formula  space group  system  theory  remark  result  expt.
orthorhombic SeSn  No. 62  nanosheet, 1-layer slab  HSE06@PBE  -  ionization potential 4.6 eV  SeSn (orthorhombic (GeS-type, Pnma)): ionisation energy = 4.92 eV ((100) face, XPS secondary cut-off)
SiZr3  No. 86  (100) face, 10.9 Å slab  r2SCAN+D3(BJ)  -  density of states within about 0.2 eV of the Fermi energy 1.015 states/eV per atom  -
Ge2N4Si  No. 6  -  PET-OMAD-S (machine-learned potential)  -  volume per atom 12 Å³ per atom  -
AuBiCoIn  No. 31  -  PET-OMat-S (machine-learned potential)  doubtful: it relaxed to a cell whose proportions differ from the given one's by over 8%  volume per atom 21 Å³ per atom  -
N2TaV  No. 44  (100) face, 4.3 Å slab  DFT (PBEsol)  -  work function Φ 3.7 eV  -
Be4NiSi  No. 216  neutral Be_Si, supercell size: 24 atoms  DFT (PBEsol)  doubtful: the average over energy may be far from the value at the Fermi level itself, and can even change the other way  density of states within about 0.4 eV of the Fermi energy 0.232 states/eV per atom  -
MnP-type PtSi  -  neutral Va_Si, supercell size: 32 atoms  DFT (PBEsol)  -  average displacement of first-nearest-neighbor atoms away from the defect site -0.009 Å; largest displacement of a host atom 0.152 Å  -
thortveitite-type As2Cd2O7  -  (110) face, 11.1 Å slab  DFT (PBE)  -  ionization potential 7.3 eV  -